DFT results

Measurements on unstrained AgCuS (Cmcm) find a volume of 18.00 Å³/atom (diffraction). According to DFT (r2SCAN), orthorhombic silver copper sulfide (AgCuS) (Cmcm) (biaxial ε∥ = -2%, (001) plane) has a volume of 17.9 Å³/atom. In experiments on unstrained SiC (phase not stated), the electron mass is 0.6 m_e. According to GFN1-xTB (tight binding), 36H-silicon carbide (+6.75% [0001]/[112̄0] shear strain) has a mean electron mass of 0.76 m_e. At the hybrid DFT (HSE06) level, monoclinic SrO₆Br₂ (C2/c) (remark: doubtful) shows a hole mass (harmonic mean over directions) of 2.589 m_e. At the PET-OMat-S (machine-learned potential) level, tetragonal VCuIn₂ (P4/mmm) shows a volume of 17.3 Å³/atom.